Q: What does optB88-vdW give for InSb (#123) (Cmmm starting structure)?
A: The theoretical energy band gap is 0.00 eV.
Measurements on InSb (zinc blende, F-43m) find a band gap of 0.24 eV.

Q: What does DFT-r2SCAN give for Al3TiN4 (#215) (remark: doubtful)?
A: The spin polarization near EF is 74.57 %.

Q: What does DFT-r2SCAN give for Zr2LaKO6 (#121)?
A: The electron band mass is 3.86 m₀.

Q: What does TPSS give for wurtzite ZnS (#186) (initially wurtzite) (remark: doubtful: it includes the strain energy of another functional's geometry)?
A: The ΔE relative to R3m (form 1) is 0.45 meV per atom.

Task: estimate the WC result for GaK2BO4 (#216).
Answer: theoretical energy band gap 3.47 eV

Q: What does PET-MAD-S 1.6 (machine-learned potential) give for fluorite-type CoSi2 (Fm-3m) (-1.6% biaxial strain in the (110) plane)?
A: The energy relative to the unstrained structure is 6.290 meV per atom and the half-trace of the in-plane stress tensor (compression negative) is -5.284 GPa.

Q: What does DFT-PBE give for TaY2AsO8 (#8)?
A: The ΔEf is -2.66 eV/atom.

Task: estimate the MACE-MPA-0 (machine-learned potential) result for GaZnMn6C2 (#123).
Answer: ΔEf -0.14 eV/atom

Q: What does DFT (LDA) give for AlInBN3 (#156)?
A: The electron band mass is 0.30 m₀.

Q: What does DFT-PBE give for EuBi2O4Br (P4/mmm) (+1.2% biaxial strain in the (001) plane)?
A: The total magnetic moment per atom is 0.75 μB/atom.

Q: What does PET-OMat-S (machine-learned potential) give for Cu4LaCe (#216)?
A: The mean atomic volume is 17.9 Å³ per atom.

Task: estimate the DFT-PBEsol result for ordered Ge0.5Si0.5O2 (#18) (+1.2% isotropic strain within the (100) plane).
Answer: energy relative to the unstrained structure 3.780 meV per atom and half-trace of the in-plane stress tensor (compression negative) 6.282 GPa